NaMn(SCN)3·3H2O (P-3): calculated and measured properties

Volume: lab: 14.11 Å³/atom (diffraction) | calculated: r2SCAN+rVV10 13.2 Å³/atom